SCAN+rVV10 run on post-perovskite MgGeO3 (space group Cmcm), at 2 GPa finished: computed smallest direct gap = 3.692 eV [expt.: MgGeO3 (Pbca) at ambient pressure: optical gap = 5.68 eV (polycrystal, 295 K, diffuse reflectance)]